A-type Y2O3 in #164 (-3.6% strain along [1-100], no Poisson relaxation) was studied in TM, where its electron band mass equals 0.80 m₀.
K3AsP2 in #15 was studied in optPBE-vdW, where its mean atomic volume equals 33.5 Å³ per atom.
tin lead arsenide (SnPbAs2) in #160 (applied [11-20]–[1-100] shear of +2.4%) was studied in HSE12, where its electronic density of states near the Fermi level (within about 0.2 eV) equals 0.356 states/eV per atom and its avg. Fermi velocity vF equals 8.723 10⁵ m/s.
Within PET-MAD-S 1.6 (machine-learned potential), zinc-blende HgSe in F-43m is found to have a mean atomic volume of 29.8 Å³ per atom. When HgSe (F-43m) is measured, the volume is 28.07 Å³/atom (diffraction).
Within PBEsol, Ag2CuAu9 intermetallic in #12 is found to have a mean atomic volume of 16.5 Å³ per atom.
AlPt2Cu5 in C2/m was studied in PET-OMat-S (machine-learned potential), where its min. optical phonon freq. at Γ (imag. as negative) equals 69.75 cm-1.
Within PBEsol, rubidium barium tin selenide (Rb2BaSn2Se4) in #12 (remark: doubtful) is found to have a reciprocal of the direction-averaged inverse hole effective mass of 0.628 m₀.
Within HSE06, magnesium yttrium selenide (Mg4YSe5) in #139 is found to have an electronic density of states near the Fermi level (within about 0.2 eV) of 0.169 states/eV per atom.
Within PBEsol, AgAlGeS4 in I-4 (-1% uniaxial strain along [001]) is found to have an electron band mass of 0.34 m₀.
Y2AuPd3 intermetallic in #99 was studied in SevenNet-0 (machine-learned potential), where its mean atomic volume equals 20.0 Å³ per atom.
Within PBEsol, LuBaP2O8 in #164 (+2% (0001) biaxial strain) is found to have an electronic density of states near the Fermi level (within about 0.4 eV) of 0.792 states/eV per atom, an E_strain of 5.684 meV atom⁻¹ and an average in-plane stress (tensile positive) of 2.872 GPa.
Within HSE06, potassium thorium selenide (K4ThSe4) in #12 is found to have a calculated VBM–CBM gap of 2.71 eV.
Ni2Pt2Ge3Si in #6 was studied in LDA, where its mean atomic volume equals 14.2 Å³ per atom.
Within SevenNet-0 (machine-learned potential), lanthanum lutetium oxide (LaLu2O4) in #63 is found to have a mean atomic volume of 14.2 Å³ per atom.
ST12 Si was studied in PET-MAD-S 1.6 (machine-learned potential), where its mean atomic volume equals 18.4 Å³ per atom. As measured, Si (Fd-3m) has a volume of 20.02 Å³/atom (diffraction).
Within r2SCAN, CdSiO3 in P21/c (+2% uniaxial strain along [010], other dimensions held) is found to have an electron band mass of 0.39 m₀.
Within rSCAN, Mo3Sb7 in Im-3m is found to have an electronic density of states near the Fermi level (within about 0.4 eV) of 0.817 states/eV per atom.
Within PET-OMat-S (machine-learned potential), potassium scandium iodide (KSc2I6) in #162 is found to have a c44 of 3.85 GPa, a Poisson's ratio νH in the Hill approximation of 0.269, a vL (polycrystal) of 2.161 km/s, a polycrystalline shear wave velocity of 1.215 km/s and a Debye temperature from elastic constants of 113.8 K.
Ag2ZnC2O6 in #147 was studied in r2SCAN, where its electron band mass equals 0.60 m₀.
UPdBi2 intermetallic in #129 was studied in r2SCAN, where its mean atomic volume equals 25.7 Å³ per atom.
C7H7BrN2S in P-1 (at 3 GPa) was studied in DD-RSH-CAM, where its calculated VBM–CBM gap equals 5.43 eV.
Ca2HgC3N6 in C2/m was studied in PBEsol, where its min. optical phonon freq. at Γ (imag. as negative) equals -69.31 cm-1.
ordered Hf0.75Ti0.25O2 in #121 was studied in HISS+SOC, where its calculated lowest direct band-gap energy E_dir equals 6.285 eV.
Nb4RuAlC2 in P-6m2 was studied in MS1, where its ΔHf equals -0.45 eV atom⁻¹.